Crystal & Symmetry & System & Functional & Remark & Mean atomic volume [Å^3/atom] & lab value \\
\hline
Cs3WO3F3 & R3, rhombohedral & - & r2SCAN+D3(BJ) & - & 21.3 & - \\
ordered In0.25Ga0.75P0.75As0.25 & R3m, rhombohedral & -0.5% biaxial strain in the (0001) plane & HSE & - & 22.1 & - \\
RbCsO6 & Cmmm & - & HSE03 & - & 20.7 & - \\
V3Mo & Cmcm, orthorhombic & - & r²SCAN & - & 13.8 & - \\
TaRh2Al & P4/mmm, tetragonal & - & r²SCAN & - & 14.4 & - \\
Mn2CoGe & F-43m, cubic & +1.5% uniaxial strain along [001] & MS-PBEl & - & 12.6 & - \\
VMnAl2 & F-43m, cubic & -2% uniaxial strain along [110] & GGA-PBEsol & - & 12.5 & - \\
Zr2Ge & I4/mcm & - & DFT-LDA & - & 18.9 & - \\
La3AuZn2 & P4/mmm & - & r2SCAN+D3(BJ)-ATM & - & 26.1 & - \\
Ca3Al & P-6m2, hexagonal & - & r²SCAN & - & 36.1 & - \\
BaSr2Ga & P4/mmm, tetragonal & - & GGA-PBEsol & - & 40.6 & - \\
sulfur (S) & P3_221, trigonal & +1.5% uniaxial strain along [0001] & DFT-LDA & doubtful: it relaxed to a cell whose proportions differ from the given one's by over 8% & 21.5 & unstrained S (Fddd): volume 25.76 Å³/atom (298 K, diffraction) \\
ordered Mg0.5Cd0.5Sc4Zr & I4/mmm, tetragonal & +1.6% biaxial strain in the (110) plane & HISS & - & 24.8 & - \\
SnSiGe2 & R3m & +1.5% biaxial strain in the (0001) plane & GGA-PBEsol & - & 25.3 & - \\
CsC & P-62m, hexagonal & - & PET-MAD-S 1.6 (machine-learned potential) & - & 32.0 & - \\
ordered Ga0.2Al0.8N & I4/m, tetragonal & at 16 GPa & PET-OMat-S+D3(BJ) (machine-learned potential) & - & 8.0 & - \\